Relaxed structures from a DFT study of interstitial B in ZrSiO4 (I41/amd)

They can include metastable forms and reference structures, such as a clean host or a free molecule. Learned potentials proposed many of the starting structures, and made any amorphous part.

A periodic cell (BO168Si42Zr42, charge -1), relaxed in r2SCAN with forces of up to 0.11 eV/Å left:
253
Lattice="-13.2452 0 5.988 -6.6226 -13.2452 0 3.3113 3.3113 14.9701" pbc="T T T"
O -4.531 -8.276 0.325
O -6.57 -13.102 0.569
Si -3.315 -4.99 0.742
O -6.627 -10.358 1.157
O -9.8 -12.805 1.843
O -3.307 -6.207 1.816
O -3.352 -3.778 1.819
B -0.021 0.133 1.91
Si -6.623 -4.962 2.246
Zr -3.305 -1.69 2.249
Si -6.641 -11.32 2.456
O -7.842 -8.274 2.694
O -5.404 -8.272 2.691
O -5.408 -1.643 2.667
O -1.321 -2.06 2.764
O -12.022 -11.601 3.316
O -7.845 -4.953 3.313
O -5.408 -4.969 3.321
O -7.881 -11.202 3.499
O -5.384 -11.224 3.484
Zr -9.929 -4.964 3.74
Zr -3.32 -4.962 3.741
Si -6.627 -1.65 3.739
Zr -9.934 -11.576 3.775
Si -6.622 -8.238 3.768
O -9.991 -9.485 4.182
O -9.937 -7.054 4.173
O -3.317 -7.049 4.172
O -9.928 -2.882 4.164
O -3.415 -2.892 4.196
O -3.279 -0.442 4.163
O -13.25 -9.516 4.806
O -13.247 -7.074 4.804
O -6.627 -7.004 4.816
O -6.627 -2.865 4.815
O -6.627 -0.432 4.814
O -0.011 -0.374 4.776
O -6.617 -9.399 4.911
Zr -13.264 -11.604 5.245
Zr -13.244 -4.995 5.212
Zr -6.624 -4.943 5.242
Si -9.958 -1.666 5.242
Si -3.331 -1.657 5.243
Zr -6.632 -11.518 5.322
Si -9.947 -8.269 5.251
O -17.781 -11.548 5.623
O -15.351 -11.626 5.687
O -11.174 -11.599 5.677
O -8.738 -11.605 5.718
O -11.151 -4.984 5.66
O -8.714 -4.974 5.66
O -4.539 -4.971 5.669
O -2.095 -4.937 5.656
O -15.339 -8.293 6.312
O -11.164 -8.279 6.324
O -8.727 -8.268 6.323
O -4.522 -8.261 6.322
O -11.157 -1.729 6.332
O -2.113 -1.653 6.315
O -8.723 -1.632 6.303
O -4.547 -1.623 6.321
Si -16.597 -11.592 6.735
Zr -13.251 -8.323 6.736
Si -9.931 -4.983 6.735
Si -3.312 -4.954 6.728
Zr -6.634 -1.65 6.741
Si -9.967 -11.594 6.764
Zr -6.626 -8.242 6.758
Zr -13.244 -1.899 6.881
O -13.242 -3.94 7.115
O -13.253 -10.393 7.166
O -6.64 -10.354 7.196
O -13.246 -6.3 7.183
O -6.629 -6.167 7.168
O -6.629 -3.734 7.168
O -6.628 0.426 7.172
O -0.015 0.443 7.168
O -16.56 -10.37 7.808
O -9.962 -10.37 7.829
O -9.941 -6.2 7.81
O -3.3 -6.175 7.793
O -9.894 -3.774 7.814
O -3.322 -3.738 7.805
O -10.069 0.44 7.821
O -3.346 0.439 7.839
Si -13.258 -11.603 8.246
Zr -16.554 -8.287 8.242
Zr -9.941 -8.281 8.245
Zr -3.304 -8.272 8.226
Si -6.624 -4.952 8.241
Zr -9.943 -1.687 8.233
Zr -3.314 -1.649 8.237
Si -0.013 1.653 8.248
Si -13.245 -5.089 8.251
O -14.468 -8.299 8.667
O -12.024 -8.306 8.675
O -7.847 -8.282 8.665
O -5.403 -8.267 8.663
O -11.938 -2.025 8.744
O -5.407 -1.66 8.666
O -1.23 -1.657 8.652
O -7.845 -1.646 8.66
O -14.482 -11.602 9.307
O -12.039 -11.59 9.319
O -14.468 -5.014 9.311
O -12.023 -5.01 9.313
O -7.838 -4.967 9.314
O -5.401 -4.958 9.305
O -1.229 1.652 9.319
O 1.219 1.657 9.293
Si -13.257 -1.569 9.629
Si -13.248 -8.277 9.741
Si -6.624 -8.277 9.734
Zr -9.926 -4.967 9.735
Zr -3.308 -4.96 9.715
Si -6.627 -1.656 9.735
Si -0.005 -1.66 9.714
Zr -3.316 1.658 9.748
Zr -16.573 -11.575 9.755
O -3.304 -7.049 10.088
O -9.974 -0.441 10.148
O -16.515 -9.485 10.172
O -9.922 -9.498 10.17
O -9.925 -7.06 10.162
O -9.847 -2.895 10.184
O -3.312 -2.87 10.155
O -3.314 -0.43 10.165
O -13.249 -9.496 10.814
O -6.609 -9.498 10.806
O -13.244 -7.052 10.806
O -6.654 -7.052 10.797
O -6.627 -2.875 10.809
O -13.244 -2.795 10.833
O -6.624 -0.435 10.805
O -0.014 -0.446 10.795
Zr -13.243 -11.586 11.232
Si -16.547 -8.263 11.237
Si -9.921 -8.276 11.238
Si -3.309 -8.248 11.187
Zr -6.621 -4.971 11.232
Zr -13.245 -4.901 11.218
Si -9.925 -1.657 11.227
Si -3.312 -1.653 11.23
Zr 0.018 1.645 11.227
O -4.527 -4.957 11.642
O -2.089 -4.956 11.641
O -17.769 -11.606 11.699
O -15.331 -11.596 11.656
O -11.149 -4.955 11.652
O -8.708 -4.986 11.659
O -4.524 1.658 11.659
O -2.083 1.658 11.662
O -4.556 -8.115 12.215
O -15.328 -8.259 12.309
O -11.141 -8.275 12.306
O -8.703 -8.28 12.314
O -11.142 -1.653 12.301
O -4.532 -1.651 12.301
O -2.092 -1.655 12.299
O -8.707 -1.628 12.304
Zr -13.234 -8.26 12.72
Zr -6.607 -8.279 12.726
Si -9.93 -4.973 12.724
Si -3.309 -4.945 12.715
Zr -6.622 -1.655 12.727
Zr -0.003 -1.659 12.716
Zr -13.251 -1.647 12.679
Si -9.915 1.654 12.742
Si -3.302 1.658 12.73
O -13.228 -10.364 13.143
O -6.565 -10.382 13.148
O -13.239 -6.17 13.141
O -13.246 -3.733 13.148
O -6.605 0.439 13.146
O -6.63 -6.185 13.154
O -6.617 -3.748 13.152
O 0.001 0.424 13.154
O -16.536 -10.365 13.801
O -9.927 -10.369 13.802
O -9.933 -6.192 13.799
O -3.308 -6.143 13.803
O -9.922 -3.753 13.794
O -3.31 -3.724 13.787
O -9.906 0.433 13.807
O -3.304 0.437 13.799
Zr -3.306 -8.272 14.082
Zr -9.917 -8.283 14.229
Si -13.241 -4.956 14.215
Si -6.621 -4.967 14.226
Zr -9.938 -1.665 14.216
Zr -3.309 -1.65 14.222
Si 0.029 1.646 14.228
Si -6.603 1.663 14.214
O -14.452 -8.272 14.642
O -12.012 -8.283 14.642
O -5.388 -8.255 14.617
O -12.026 -1.658 14.637
O -7.836 -1.67 14.644
O -5.398 -1.66 14.646
O -1.22 -1.672 14.638
O -7.824 -8.315 14.672
O -14.461 -4.959 15.287
O -12.02 -4.957 15.286
O -7.841 -4.968 15.297
O -5.403 -4.962 15.301
O 1.231 1.601 15.317
O -7.825 1.662 15.275
O -5.388 1.657 15.291
O -1.207 1.675 15.288
Si -13.232 -8.277 15.713
Si -6.58 -8.283 15.722
Zr -9.931 -4.974 15.715
Zr -3.31 -4.963 15.709
Si -6.618 -1.665 15.717
Zr -9.925 1.631 15.702
Zr -3.3 1.659 15.721
O -16.554 -9.502 16.147
O -9.937 -9.499 16.147
O -9.931 -7.063 16.147
O -9.932 -2.897 16.144
O -3.312 -2.871 16.146
O -9.93 -0.476 16.107
O -3.303 -0.432 16.143
O -13.248 -9.495 16.789
O -13.204 -7.05 16.774
O -6.622 -7.058 16.791
O -13.243 -2.877 16.783
O -6.62 -2.882 16.794
O -6.61 -0.444 16.784
Si -9.933 -8.281 17.221
Zr -13.242 -4.969 17.209
Zr -6.623 -4.974 17.224
Si -9.932 -1.668 17.203
Zr -6.632 1.648 17.204
O -11.153 -4.977 17.634
O -8.715 -4.975 17.637
O -11.155 1.51 17.562
O -8.707 1.52 17.564
O -4.535 1.659 17.641
O -15.305 -8.122 18.202
O -11.154 -8.284 18.295
O -11.152 -1.662 18.277
O -8.714 -1.661 18.279
Si -9.933 1.645 18.639
Zr -13.253 -8.276 18.706
Si -9.935 -4.982 18.707
O -13.229 -6.184 19.13
O -13.245 -3.75 19.135
O -6.678 2.867 19.134
O -16.568 -10.151 19.244
O -9.934 0.476 19.769
Si -13.245 -4.97 20.209
O -12.026 -1.676 20.627

A periodic cell (BO168Si42Zr42, charge -3), relaxed in r2SCAN:
253
Lattice="-13.2452 0 5.988 -6.6226 -13.2452 0 3.3113 3.3113 14.9701" pbc="T T T"
O -4.53 -8.278 0.306
Si -3.287 -4.959 0.769
O -6.622 -12.789 1.16
O -6.639 -10.36 1.162
O -3.278 -3.671 1.72
O -9.948 -12.806 1.828
O -3.261 -6.194 1.806
Si -6.627 -11.574 2.24
Zr -3.319 -1.694 2.246
Si -6.579 -4.959 2.261
O -5.434 -8.315 2.64
O -1.208 -1.622 2.642
O -7.858 -8.27 2.667
O -5.412 -1.654 2.67
O -7.85 -11.576 3.306
O -12.03 -11.546 3.321
O -7.856 -4.956 3.279
O -5.404 -4.975 3.359
Zr -9.938 -11.597 3.734
Si -6.633 -8.284 3.736
Zr -9.927 -4.964 3.731
Si -6.629 -1.645 3.739
Zr -3.116 -5.035 3.987
O -3.452 -7.166 4.088
O -3.315 -2.848 4.137
O -9.933 -9.5 4.154
O -9.941 -7.058 4.155
O -9.93 -2.871 4.162
O -3.307 -0.418 4.194
O -13.246 -9.499 4.813
O -6.629 -9.504 4.808
O -13.234 -7.056 4.795
O -6.638 -7.071 4.814
O -6.668 -2.853 4.818
O -6.61 -0.425 4.812
O -0.007 -0.396 4.797
Zr -13.249 -11.587 5.24
Zr -6.627 -11.593 5.246
Si -9.934 -8.281 5.223
Zr -13.249 -4.96 5.202
Zr -6.643 -4.96 5.203
Si -9.928 -1.653 5.236
Si -3.307 -1.667 5.239
O -8.732 -4.971 5.639
O -17.783 -11.581 5.666
O -15.34 -11.588 5.662
O -11.16 -11.584 5.665
O -8.72 -11.584 5.66
O -11.157 -4.962 5.652
O -4.7 -4.837 5.75
O -15.328 -8.289 6.287
O -11.154 -8.282 6.291
O -8.717 -8.286 6.301
O -4.548 -8.297 6.316
O -11.153 -1.656 6.298
O -4.532 -1.664 6.315
O -2.094 -1.678 6.325
O -8.714 -1.642 6.314
Si -16.56 -11.583 6.733
Si -9.937 -11.595 6.733
Zr -13.252 -8.273 6.725
Zr -6.622 -8.274 6.738
Si -9.936 -4.964 6.725
Zr -6.62 -1.662 6.74
Zr -13.248 -1.633 6.711
Si -3.49 -4.971 6.811
O -13.218 -6.174 7.111
O -13.205 -3.719 7.084
O -13.255 -10.369 7.159
O -6.636 -10.382 7.157
O -6.65 -6.189 7.182
O -6.695 -3.724 7.194
O -6.625 0.439 7.157
O -0.006 0.411 7.162
O -16.554 -10.367 7.805
O -9.931 -10.372 7.8
O -9.919 -6.191 7.788
O -9.909 -3.738 7.787
O -9.937 0.436 7.797
O -3.315 0.433 7.805
O -3.586 -6.183 7.937
O -3.446 -3.741 7.913
Si -13.194 -4.934 8.149
Si -13.248 -11.589 8.233
Zr -16.567 -8.254 8.225
Zr -9.932 -8.28 8.22
Zr -3.31 -8.251 8.238
Si -6.644 -4.959 8.242
Zr -9.931 -1.655 8.226
Zr -3.313 -1.675 8.246
Si -0.005 1.635 8.224
O -12.017 -8.298 8.613
O -12.019 -1.616 8.63
O -7.845 -8.283 8.656
O -5.41 -8.309 8.663
O -14.452 -8.237 8.652
O -1.215 -1.69 8.655
O -7.847 -1.623 8.67
O -5.408 -1.629 8.668
O -14.417 -4.876 9.191
O -11.958 -4.931 9.19
O -18.651 -11.581 9.294
O -14.47 -11.6 9.297
O -12.022 -11.589 9.294
O -7.862 -4.976 9.315
O -5.45 -4.928 9.35
O -1.224 1.652 9.3
O 1.214 1.655 9.298
Zr -16.557 -11.587 9.724
Zr -9.939 -11.59 9.726
Si -13.217 -8.282 9.716
Si -6.627 -8.28 9.732
Zr -9.918 -4.977 9.74
Zr -3.304 -4.969 9.745
Si -0.002 -1.658 9.734
Si -13.237 -1.598 9.703
Si -6.626 -1.626 9.741
O -9.934 -9.506 10.141
O -9.93 -7.078 10.14
O -9.937 -2.871 10.149
O -9.944 -0.436 10.148
O -16.548 -9.544 10.172
O -3.314 -7.061 10.189
O -3.293 -2.863 10.192
O -3.304 -0.429 10.159
O -13.249 -9.513 10.75
O -6.635 -9.499 10.802
O -13.098 -7.062 10.766
O -6.62 -7.058 10.802
O -13.201 -2.808 10.77
O -6.628 -2.848 10.81
O -6.618 -0.41 10.815
O -0.006 -0.422 10.791
Zr -13.222 -4.908 11.054
Zr -13.252 -11.534 11.245
Si -16.571 -8.3 11.226
Si -9.938 -8.292 11.223
Si -3.317 -8.283 11.241
Zr -6.611 -4.95 11.227
Si -9.935 -1.652 11.222
Si -3.306 -1.637 11.245
Zr -0.004 1.658 11.22
O -15.348 -11.61 11.648
O -11.084 -5.024 11.624
O -2.077 -4.965 11.649
O -2.091 1.652 11.647
O 2.088 1.679 11.638
O -17.786 -11.594 11.656
O -4.521 -4.956 11.663
O -8.672 -4.938 11.651
O -4.525 1.664 11.652
B -15.223 -5.374 11.824
O -15.36 -8.301 12.303
O -11.137 -8.333 12.308
O -8.708 -8.278 12.28
O -4.542 -8.29 12.308
O -11.147 -1.637 12.301
O -8.713 -1.646 12.293
O -4.529 -1.635 12.31
O -2.093 -1.618 12.323
Si -16.562 -11.585 12.722
Zr -6.645 -8.269 12.729
O -14.228 -5.908 12.732
Si -9.896 -4.976 12.721
Si -3.293 -4.954 12.722
Zr -13.239 -1.744 12.732
Zr -0.003 -1.661 12.737
Zr -6.618 -1.625 12.725
Si -3.306 1.665 12.726
Zr -13.244 -8.071 12.765
O -6.631 -10.365 13.135
O -13.286 -10.335 13.112
O -13.088 -3.79 13.135
O 0.005 0.444 13.146
O -6.613 -6.174 13.154
O -6.609 -3.726 13.152
O -6.614 0.463 13.16
O -16.569 -10.37 13.799
O -9.892 -10.37 13.799
O -12.377 -6.523 13.788
O -9.771 -6.169 13.812
O -3.309 -6.175 13.794
O -9.936 -3.737 13.777
O -3.298 -3.733 13.793
O -9.931 0.44 13.796
O -3.315 0.443 13.798
Si -13.216 -5.142 14.108
Zr -10.004 -8.265 14.222
Zr -3.323 -8.263 14.221
Si -6.626 -4.948 14.221
Zr -9.937 -1.657 14.213
Zr -3.292 -1.642 14.239
Si -6.62 1.714 14.205
Si 0 1.667 14.216
O -7.863 -8.282 14.638
O -5.419 -8.282 14.648
O -7.838 -1.638 14.636
O -14.455 -8.22 14.662
O -1.203 -1.67 14.652
O -12.016 -1.646 14.664
O -5.395 -1.643 14.652
O -11.98 -8.695 14.762
O -14.445 -5.053 15.251
O -5.398 -4.956 15.288
O -7.835 -4.93 15.303
O -7.842 1.685 15.284
O -5.407 1.671 15.295
O -1.221 1.674 15.281
O 1.235 1.702 15.263
O -12.053 -4.75 15.361
Si -13.218 -8.326 15.72
Si -6.649 -8.286 15.714
Zr -9.992 -4.953 15.702
Zr -3.309 -4.953 15.715
Si -6.622 -1.644 15.713
Zr -9.934 1.667 15.703
Zr -3.304 1.674 15.715
O -16.551 -9.495 16.147
O -10 -7.059 16.138
O -9.905 -2.86 16.132
O -3.295 -2.866 16.145
O -9.928 -0.421 16.136
O -3.287 -0.429 16.145
O -9.857 -9.505 16.169
O -13.358 -9.502 16.846
O -13.159 -7.082 16.772
O -6.636 -7.055 16.776
O -6.628 -2.864 16.785
O -13.292 -2.842 16.825
O -6.638 -0.425 16.784
Zr -13.232 -4.957 17.143
Si -9.936 -8.276 17.215
Zr -6.637 -4.964 17.197
Si -9.927 -1.644 17.2
Zr -6.626 1.666 17.209
O -8.72 -4.978 17.629
O -8.716 1.659 17.628
O -4.538 1.678 17.636
O -11.156 -4.968 17.651
O -15.349 -8.263 18.307
O -11.153 -8.311 18.291
O -11.153 -1.651 18.263
O -8.712 -1.643 18.276
Zr -13.251 -8.268 18.706
Si -9.932 -4.972 18.706
Si -9.937 1.672 18.694
O -13.248 -6.193 19.125
O -13.24 -3.744 19.129
O -6.618 2.88 19.146
O -9.943 0.448 19.751
O -9.923 2.889 19.77
Si -13.242 -4.968 20.19
O -12.014 -1.662 20.615

A periodic cell (BO168Si42Zr42, charge -2, atomic moments summing to 0.6 μB), relaxed in r2SCAN with forces of up to 0.13 eV/Å left:
253
Lattice="-13.2452 0 5.988 -6.6226 -13.2452 0 3.3113 3.3113 14.9701" pbc="T T T"
O -4.533 -8.246 0.379
Si -3.311 -4.951 0.758
O -6.625 -12.809 1.173
O -6.631 -10.367 1.181
O -9.937 -12.811 1.82
O -3.31 -6.173 1.828
O -3.311 -3.734 1.831
Si -6.63 -11.591 2.247
Si -6.626 -4.963 2.248
Zr -3.314 -1.651 2.25
O -7.851 -8.287 2.672
O -5.411 -8.278 2.688
O -1.22 -1.659 2.667
O -5.401 -1.644 2.671
O -12.034 -11.582 3.302
O -7.851 -11.594 3.318
O -7.846 -4.964 3.32
O -5.404 -4.957 3.309
Zr -9.944 -11.593 3.743
Si -6.636 -8.287 3.749
Si -6.621 -1.659 3.742
Zr -9.936 -4.98 3.753
Zr -3.302 -4.961 3.753
O -9.929 -9.507 4.173
O -9.93 -7.064 4.175
O -3.305 -7.064 4.156
O -9.932 -2.888 4.193
O -3.347 -2.868 4.167
O -3.278 -0.435 4.162
O -13.226 -9.489 4.839
O -6.629 -9.508 4.818
O -13.215 -7.052 4.845
O -6.643 -7.065 4.817
O -6.609 -2.876 4.817
O -6.643 -0.431 4.803
O -0.011 -0.444 4.813
Zr -13.264 -11.587 5.236
Zr -6.628 -11.608 5.247
Si -9.927 -8.286 5.242
Zr -6.619 -4.973 5.242
Si -3.315 -1.651 5.242
Si -9.933 -1.635 5.236
Zr -13.245 -4.963 5.257
O -4.538 -5.073 5.611
O -17.784 -11.562 5.668
O -15.321 -11.56 5.686
O -11.161 -11.601 5.656
O -8.723 -11.603 5.665
O -11.152 -4.97 5.674
O -8.713 -4.977 5.665
O -2.114 -4.886 5.685
O -11.142 -8.281 6.32
O -8.709 -8.288 6.314
O -4.535 -8.273 6.306
O -11.153 -1.652 6.314
O -2.098 -1.717 6.317
O -8.714 -1.649 6.314
O -4.549 -1.572 6.282
O -15.319 -8.241 6.38
Si -16.557 -11.575 6.728
Si -9.945 -11.613 6.736
Zr -6.618 -8.281 6.739
Si -9.927 -4.97 6.741
Si -3.359 -4.941 6.735
Zr -13.245 -1.655 6.741
Zr -6.614 -1.653 6.736
Zr -13.229 -8.274 6.763
O 0.024 0.434 7.142
O -13.236 -10.361 7.176
O -6.622 -10.375 7.157
O -13.244 -6.179 7.18
O -6.601 -6.19 7.162
O -6.612 -3.755 7.159
O -13.239 -3.743 7.177
O -6.638 0.444 7.154
O -3.713 -3.7 7.696
O -16.562 -10.362 7.816
O -9.941 -10.384 7.8
O -9.925 -6.193 7.807
O -3.262 -6.178 7.796
O -9.928 -3.747 7.806
O -9.942 0.444 7.8
O -3.319 0.417 7.81
Si -13.247 -11.59 8.234
Zr -9.921 -8.29 8.231
Zr -3.293 -8.286 8.221
Si -6.572 -4.971 8.245
Zr -9.929 -1.655 8.228
Zr -3.305 -1.715 8.231
Si 0.006 1.642 8.223
Zr -16.555 -8.271 8.263
Si -13.238 -4.961 8.26
O -5.4 -8.294 8.65
O -5.413 -1.614 8.646
O -1.207 -1.516 8.646
O -14.455 -8.273 8.682
O -12.015 -8.267 8.668
O -7.832 -8.286 8.651
O -1.552 -4.143 8.7
O -7.844 -1.663 8.656
O -12.025 -1.648 8.655
O -18.654 -11.596 9.304
O -14.47 -11.59 9.302
O -12.026 -11.597 9.304
O -14.466 -4.964 9.32
O -12.007 -4.968 9.311
O -7.816 -4.964 9.298
O -5.372 -5.006 9.335
O -1.215 1.656 9.296
O 1.221 1.651 9.304
Zr -16.559 -11.595 9.725
Si -13.233 -8.269 9.746
Si -6.613 -8.282 9.726
Zr -9.912 -4.975 9.733
Zr -3.138 -4.968 9.688
Si -13.246 -1.658 9.728
Si -6.62 -1.655 9.725
Si -0.01 -1.619 9.734
Zr -3.307 1.63 9.718
O -9.92 -9.512 10.143
O -9.898 -7.075 10.133
O -3.326 -7.089 10.141
O -3.368 -2.865 10.147
O -9.931 -0.439 10.145
O -16.571 -9.502 10.157
O -9.933 -2.876 10.153
O -3.313 -0.436 10.168
O -13.236 -9.503 10.797
O -6.619 -9.5 10.798
O -13.237 -7.053 10.819
O -6.628 -7.071 10.805
O -13.242 -2.882 10.785
O -6.613 -2.878 10.794
O -6.63 -0.442 10.801
O 0.019 -0.395 10.81
Si -16.564 -8.276 11.222
Si -9.919 -8.288 11.21
Si -3.329 -8.294 11.221
Zr -6.578 -4.978 11.215
Si -9.931 -1.656 11.223
Si -3.325 -1.662 11.229
Zr -6.619 1.641 11.223
Zr 0.003 1.67 11.227
Zr -13.228 -4.96 11.3
O -17.778 -11.601 11.637
O -15.342 -11.598 11.645
O -11.113 -5.013 11.619
O -4.521 1.637 11.643
O -2.083 1.652 11.645
O -8.692 -4.978 11.653
O -4.539 -4.978 11.692
O -2.088 -4.859 11.693
O 2.088 1.648 11.659
O -15.342 -8.275 12.272
O -11.145 -8.271 12.264
O -8.71 -8.286 12.294
O -4.548 -8.278 12.298
O -8.712 -1.661 12.292
O -4.538 -1.659 12.312
O -2.107 -1.655 12.311
O -11.147 -1.641 12.296
Zr -13.247 -8.291 12.703
Zr -6.627 -8.273 12.726
Si -9.922 -4.975 12.717
Si -3.318 -4.945 12.739
Zr -13.234 -1.718 12.732
Zr -6.629 -1.679 12.719
Zr -0.008 -1.62 12.726
Si -9.941 1.643 12.716
Si -3.302 1.647 12.715
O -13.222 -10.44 13.098
O -13.043 -3.783 13.083
O -6.63 0.392 13.139
O -6.622 -10.36 13.156
O -13.323 -6.186 13.206
O -6.632 -6.2 13.158
O -6.626 -3.754 13.155
O -0.004 0.45 13.157
O -16.59 -10.385 13.786
O -9.914 -10.381 13.787
O -9.965 -6.189 13.797
O -3.282 -6.178 13.806
O -9.918 -3.746 13.78
O -3.33 -3.741 13.836
O -9.934 0.424 13.79
O -3.299 0.431 13.791
Zr -9.944 -8.286 14.198
Zr -3.311 -8.279 14.22
Si -6.647 -4.976 14.224
Zr -9.938 -1.668 14.22
Zr -3.317 -1.654 14.229
Si -6.619 1.613 14.207
Si -0.003 1.668 14.227
Si -13.41 -4.946 14.333
O -14.471 -8.587 14.528
O -12.016 -8.479 14.54
O -7.849 -8.286 14.65
O -7.847 -1.673 14.648
O -5.406 -8.277 14.651
O -12.021 -1.659 14.663
O -5.405 -1.67 14.654
O -1.224 -1.629 14.662
O -7.868 -4.976 15.293
O -5.42 -4.98 15.294
O -12.064 -4.799 15.311
O -7.844 1.617 15.276
O -5.391 1.593 15.268
O -1.221 1.661 15.299
O 1.217 1.66 15.297
Si -13.247 -8.518 15.625
Si -6.629 -8.281 15.718
Zr -10.016 -4.956 15.707
Zr -3.325 -4.967 15.73
Si -6.629 -1.681 15.718
Zr -9.93 1.645 15.711
Zr -3.32 1.656 15.712
O -14.126 -5.982 15.757
O -16.569 -9.523 16.146
O -9.947 -9.502 16.142
O -9.971 -7.062 16.123
O -9.921 -2.874 16.149
O -9.936 -0.441 16.148
O -3.314 -0.436 16.142
O -3.319 -2.877 16.157
B -13.497 -6.957 16.581
O -13.162 -9.657 16.762
O -6.627 -7.066 16.793
O -6.622 -2.896 16.794
O -13.291 -2.804 16.828
O -6.627 -0.473 16.801
Si -9.952 -8.273 17.206
Zr -6.636 -4.978 17.206
Si -9.934 -1.658 17.223
Zr -6.622 1.604 17.239
Zr -13.19 -4.905 17.395
O -8.719 1.634 17.641
O -4.522 1.616 17.637
O -8.686 -4.974 17.656
O -11.103 -4.931 17.68
O -15.381 -8.328 18.312
O -11.159 -8.264 18.289
O -11.15 -1.656 18.301
O -8.714 -1.66 18.298
Zr -13.273 -8.185 18.659
Si -9.886 -4.958 18.739
Si -9.935 1.65 18.715
O -6.631 2.878 19.128
O -13.205 -6.144 19.251
O -13.222 -3.677 19.254
O -9.931 0.435 19.795
O -9.945 2.866 19.792
Si -13.231 -4.917 20.295
O -12.019 -1.62 20.654
